Within PBEsol, Ga3Al2P3N2 (space group No. 160) is found to have a mean atomic volume of 16.3 Å^3/atom. FeSi (space group Pm-3m) was studied in LDA, where its mean atomic volume equals 10.0 Å^3/atom. Within r2SCAN, Nb3Mo4 (space group No. 166) is found to have a mean atomic volume of 16.6 Å^3/atom. BaAg2Sn2 (space group No. 139) was studied in PBEsol, where its mean atomic volume equals 26.0 Å^3/atom. When it is measured, the volume is 26.26 Å³/atom (diffraction). Within r2SCAN, BeAg2GeS4 (space group I-4) is found to have a mean atomic volume of 19.8 Å^3/atom. Ca2Pd2Cd (space group No. 71) was studied in MACE-MPA-0 (machine-learned potential), where its mean atomic volume equals 23.3 Å^3/atom. Within HSE06, CsKRb2Mg4Sb4 (space group I4mm) is found to have a mean atomic volume of 34.4 Å^3/atom. CsLi2TeBr (space group No. 107) was studied in r2SCAN-L, where its mean atomic volume equals 30.6 Å^3/atom. Within LDA, TaCu3 (space group No. 225) is found to have a mean atomic volume of 12.5 Å^3/atom. Within PET-MAD-S 1.6+D3(BJ) (machine-learned potential), In2SbAs (space group No. 115) is found to have a mean atomic volume of 31.1 Å^3/atom. Within r2SCAN+rVV10, alpha-Bi2SeO5 is found to have a mean atomic volume of 15.7 Å^3/atom. In the lab, it shows a volume of 15.91 Å³/atom (293 K, diffraction). Li2SrPbP2 (space group No. 164) was studied in SevenNet-l3i5 (machine-learned potential), where its mean atomic volume equals 21.2 Å^3/atom.